DFT results

According to DFT-PBE, ordered CsSrCl1.5Br1.5 in P-4m2, tetragonal has a calculated band gap of 4.50 eV.
According to DFT-PBEsol, Cu2O in Pn-3m, cubic has a calculated band gap of 0.60 eV. Experiment gives Cu2O (Pn-3m) a band gap of 2.1 eV (cuprite).
At the HSE06@PBE level, SrAl2ZrO6 in P4/mmm, tetragonal (at 4 gigapascals) shows a calculated band gap of 3.65 eV.
According to GW (G₀W₀@PBEsol), AgNCO in R3m has a calculated band gap of 3.50 eV.
At the PBE0@PBE level, a sheet of Bi3SbSeSTe4 shows a calculated band gap of 1.92 eV.
At the GW (G₀W₀@PBE) level, cubic perovskite AgMgF3 in Pm-3m shows a calculated band gap of 5.06 eV.
At the DFT-PBE level, MnBO3 in R-3c, rhombohedral shows a calculated band gap of 0.00 eV.
At the HSEsol level, ScAl3C3 in P63/mmc shows a calculated band gap of 0.69 eV.
At the GW (G₀W₀@PBE) level, WO3 in Pm-3m, cubic (uniaxially strained by +1.6% along [001]) shows a calculated band gap of 1.02 eV. Measurements on unstrained WO3 (phase not stated) find a band gap of 2.6 eV (direct).
According to PBE0, ordered Ge0.125Si0.875 in P-4m2, tetragonal has a calculated band gap of 1.81 eV.
According to B3PW91, Ga3SbAs2 in P3m1, trigonal (remark: doubtful: the run may have ended in a false, metastable or unconverged electronic or spin state) has a calculated band gap of 0.00 eV.
At the HSE03 level, pyrite IrS2 shows a calculated band gap of 0.00 eV. As measured, IrS2 (Pnma) has an optical gap of 0.9 eV (298 K).
At the PW91 level, InRu in Pm-3m, cubic shows a calculated band gap of 0.00 eV.
At the DFT-HSE06 level, BAl3N4 in P-43m, cubic shows a calculated band gap of 4.63 eV.
According to DFT-PBE, a sheet of Nb2CS2 (+3% uniaxial strain along a shortest lattice vector, other dimensions held) has a calculated band gap of 0.00 eV.
According to rev-vdW-DF2, TiPt2S3Se3 in P3m1, trigonal has a calculated band gap of 0.00 eV.
At the HSE06@PBE level, SnGeSTe in R3m (+3.38% shear strain between [1-100] and [0001]) shows a calculated band gap of 0.46 eV.
According to DFT-r2SCAN, Ta3Ge4Si2 in C222, orthorhombic (uniaxial ε_[001] = +2%, ε⊥ = 0) has a calculated band gap of 0.00 eV.
According to DFT (LDA), Al6N5Sb in Cm, monoclinic has a calculated band gap of 0.00 eV.
At the DFT-PBE level, Ti6GaPb in P-6m2, hexagonal (uniaxially strained by +2% along [11-20]) shows a calculated band gap of 0.00 eV.
At the PBE+D3(BJ) level, ordered In0.5Ga0.5Se in P-6m2, hexagonal shows a calculated band gap of 0.49 eV.
At the DFT-PBE level, wurtzite GaN shows a calculated band gap of 1.95 eV. As measured, it has a band gap of 3.5 eV (wurtzite).
At the DFT-PBEsol level, 19H-SiC (uniaxial ε_[0001] = +4.5%, ε⊥ = 0) shows a calculated band gap of 1.67 eV. In experiments on unstrained SiC (6H), the band gap is 3.0 eV (approximate value).
At the DFT-PBE level, ZnHgTe2 in R3m (-1% biaxial strain in the (0001) plane) shows a calculated band gap of 0.00 eV.
According to DFT-r2SCAN, K2TiMoO6 in Amm2, orthorhombic has a calculated band gap of 1.12 eV.
At the DFT-r2SCAN level, NbMo in Cmmm, orthorhombic (at 8 gigapascals) shows a calculated band gap of 0.00 eV.
At the HSE06@PBE level, 3R-MoS2 in R3m, rhombohedral shows a calculated band gap of 1.23 eV.
According to HSE06@PBE, AlBN2 in P3m1, trigonal (biaxially strained by -2.4% in the (0001) plane) has a calculated band gap of 5.15 eV.
According to WC, ScBiFe2O6 in R3, rhombohedral (moments aligned ferromagnetically) has a calculated band gap of 0.00 eV.
At the r2SCAN+D3(BJ) level, InAlAsSb in Pmm2 (+1.5% biaxial strain in the (100) plane) shows a calculated band gap of 0.34 eV.
According to DFT-PBE, SrHfCO in R3m, rhombohedral has a calculated band gap of 0.96 eV.
According to optB88-vdW, WMoAsP in Pmm2 (+3% uniaxial strain along [010]) has a calculated band gap of 0.00 eV.